crystal	symmetry	theory	remark	highest optical phonon frequency at Γ [cm^-1]	experiment
monoclinic Ca2SnI6	#12	rVV10	without LO-TO splitting	197	-
monoclinic ZrO2	P21/c	PBEsol	without LO-TO splitting	736	highest zone-centre phonon = 753 cm⁻¹ (monoclinic, powder, Raman spectroscopy)
rhombohedral CaHgBr2	#166	PET-OMat-S (machine-learned potential)	without LO-TO splitting	223	-
tetragonal Mg2HfZn3	#123	PBEsol	without LO-TO splitting	243	-
orthorhombic Rh5Pb3	#65	HSE06	without LO-TO splitting	208	-
triclinic Zn3CdSSe2Te	#1	r²SCAN	without LO-TO splitting	288	-
monoclinic Ca4ClF7	#6	r²SCAN	without LO-TO splitting	423	-
ZrPd2Au	I4/mmm	PBEsol	without LO-TO splitting	182	-